DFT results

At the PBE+D3(BJ) level, rock-salt rubidium chloride shows a computed electronic band gap of 4.89 eV. When it is measured, the band gap is 8.3 eV.
According to DFT-PBE, B2 W0.5Mo0.5 (space group No. 221) has a V/N of 16.0 Å^3/atom.
According to DFT-PBEsol, Al2BAs3 (space group No. 156) (shear strain of +1.2% between the [1-100] and [0001] directions) (remark: without LO-TO splitting) has a highest Γ-point phonon frequency of 629 cm⁻¹.
According to DFT-PBEsol, TaMoN2 (space group No. 187) has a ρ of 12.31 g cm⁻³, an average nearest-neighbor distance ⟨d_NN⟩ of 2.191 angstrom, an a of 2.891 angstrom, a cell parameter along the c axis of 5.684 angstrom and an average Ta-site bond length (6 nearest neighbors) of 2.194 angstrom.
According to DFT-PBEsol, ordered Ba0.25Sr0.75S (space group No. 221) has an average electron effective mass of 0.41 m_0.
At the DFT-PBE level, Al3P2As (space group No. 156) shows a ΔH_f of -0.58 eV/atom.
According to PET-OMat-S (machine-learned potential), α-LiAlO2 (space group R-3m) (-4.5% uniaxial strain along [0001]) has a lowest zone-centre optic mode frequency (negative when imaginary) of 294.4 cm⁻¹, a mean κ_lat (T = 300 K) of 24.98 W/mK, a lattice contribution to the thermal conductivity normal to the c axis at 300 K of 30.73 W/mK, a c-axis component of the lattice thermal conductivity tensor at 300 K of 13.48 W/mK and an average κ_L at 300 K (isotopically pure) of 26.09 W/mK. Experimentally, unstrained LiAlO2 (P41212) has a thermal conductivity of 13.5 W/(m K) (300 K, experimental value quoted from Ortiz et al.).
According to DFT-PBEsol, cristobalite-type boron orthophosphate (space group No. 82) has an a of 4.377 angstrom, a cell parameter along the c axis of 6.674 angstrom, a ρ of 2.748 g cm⁻³ and an average nearest-neighbor distance ⟨d_NN⟩ of 1.479 angstrom. As measured, it has a = 4.342, c = 6.645 Å (tetragonal) and a density of 2.804 g/cm³ (tetragonal, X-ray density, grown by chemical transport).
At the DFT-PBE level, Pd2CuIn (space group No. 187) (lattice fixed to that of Ag2CuIn) shows a ⟨v_F⟩ of 5.583 10⁵ m/s.
At the CHGNet 0.3.0 (machine-learned potential) level, rutile germanium oxide (under biaxial strain of -2.4% in the (001) plane) shows a V/N of 9.5 Å^3/atom. When unstrained GeO2 (P42/mnm) is measured, the volume is 9.20 Å³/atom (diffraction).
According to DFT-PBEsol, Heusler ScPd2Al (space group No. 225) has a V/N of 15.7 Å^3/atom.
According to RPBE, cubic Laves phase HfW2 has a DOS within ~0.2 eV of E_F of 0.405 states/eV per atom.